Calculated properties

Ca2 O6 Sc1 Ta1 (P4/mmm) (using the Sr2ScTaO6 cell parameters) was studied in r²SCAN, where its mean distance to the nearest neighbour equals 2.128 Å and its mean distance from the Ca site to its 12 nearest neighbours equals 2.887 Å.

Within GGA-PBEsol, Al<sub>2</sub>CuIr (Cmme, orthorhombic) (1.5 GPa) is found to have a density of states within about 0.2 eV of the Fermi level of 0.081 states/eV per atom.

AuCu3-type Sn<sub>3</sub>Gd was studied in GGA-PBEsol (remark: not the ground state), where its lowest optical phonon at the zone centre (negative if imaginary) equals 72.80 cm⁻¹.

B2 Co3 Sm1 (P6/mmm) (uniaxially strained by -2.4% along [0001]) was studied in PET-OMat-S (machine-learned potential), where its volume equals 11.1 Å³ per atom. When unstrained B2 Co3 Sm1 (P6/mmm) is measured, the volume is 11.29 Å³/atom (diffraction).

rosiaite-type NiSb<sub>2</sub>O<sub>6</sub> was studied in HSE, where its theoretical band gap equals 3.43 eV. In the lab, NiSb2O6 (tetragonal trirutile, P42/mnm) shows a band gap of 3.2 eV (powder, nanostructure, UV-vis absorption).

Within r²SCAN, Pb<sub>4</sub>SnS<sub>2</sub>Te<sub>3</sub> (I4mm, tetragonal) (biaxially strained by +0.8% in the (001) plane) is found to have a volume of 32.1 Å³ per atom.

Within r²SCAN, Pd<sub>4</sub>MnSc (F-43m, cubic) is found to have a net magnetic moment of 0.83 μB per atom.

Within HSE, In<sub>3</sub>AuP<sub>2</sub>Te<sub>2</sub> (P-4m2, tetragonal) is found to have a theoretical smallest direct gap of 0.169 eV.